Calculated properties

rhombohedral tetraboron carbide (on the r2SCAN structure) was studied in DD-RSH-CAM, where its theoretical energy gap equals 2.67 eV. As measured, it has a band gap of 2.09 eV (boron carbide, exact stoichiometry not stated; later revised value).
Within LC-ωPBE, diamond cubic Si (Fd-3m) (on the r2SCAN structure) is found to have a theoretical energy gap of 5.28 eV. In the lab, it shows a band gap of 1.1 eV (diamond cubic).
Within BEEF-vdW, rubidium chlorate (RbClO3) (R3m) is found to have a theoretical energy gap of 5.44 eV.
Y3Ga5O12 (Ia-3d) was studied in B3LYP, where its theoretical energy gap equals 5.50 eV. When it is measured, the optical gap is 5.93 eV (8 K, host exciton peak).
Within HSE06+D3, α-diarsenic tritelluride (C2/m) is found to have a theoretical energy gap of 0.54 eV. In the lab, As2Te3 (C2/m) shows a band gap of 1.0 eV (298 K).
Within r2SCAN+D4, lawrencite (FeCl2) (R-3m) is found to have a theoretical energy gap of 0.78 eV.
BiTeCl (P63mc) (on the r2SCAN+rVV10 structure) was studied in PBE0, where its theoretical energy gap equals 2.42 eV. In experiments on it, the band gap is 0.77 eV (an absorption edge that doping may raise slightly, at 5 K, by infrared transmission, on thin flakes).
Within r2SCANh, antifluorite sodium monoxide is found to have a theoretical energy gap of 3.41 eV.
Within DFT-HSE06, caesium triborate (CsB3O5) (P212121) (on the r2SCAN structure) is found to have a theoretical energy gap of 7.21 eV. In the lab, it shows an optical gap of 7.42 eV (absorption edge).
Within r2SCAN with spin-orbit coupling, Cd4As2I3 (Pa-3) (on the r2SCAN+rVV10 structure) is found to have a theoretical energy gap of 1.80 eV.
Within DD-RSH-CAM, pyrite-type osmium ditelluride (on the HSE06 structure) (remark: without spin–orbit coupling, which may invert its bands) is found to have a theoretical energy gap of 0.52 eV.
ZrBa2S4 (I4/mmm) (on the r2SCAN+rVV10 structure) was studied in GLLB-SC, where its theoretical energy gap equals 1.78 eV.
InGdBa2Te5 (Cmc21) was studied in DFT-HSE06, where its theoretical energy gap equals 1.40 eV.
thallium bismuth disulfide (TlBiS2) (R-3m) (on the r2SCAN+rVV10 structure) was studied in QSGW with the vertex, where its theoretical energy gap equals 0.97 eV. Experiment gives TlBiS2 (R-3m) a band gap of 0.4 eV.
YAG (Y3Al5O12) (Ia-3d) (on the r2SCAN structure) was studied in DD-RSH-CAM with spin-orbit coupling, where its theoretical energy gap equals 8.09 eV. In experiments on Y3Al5O12 (Ia-3d), the band gap is 8.0 eV.
Within HSEsol, titanite (calcium titanosilicate) (C2/c) is found to have a theoretical energy gap of 4.79 eV.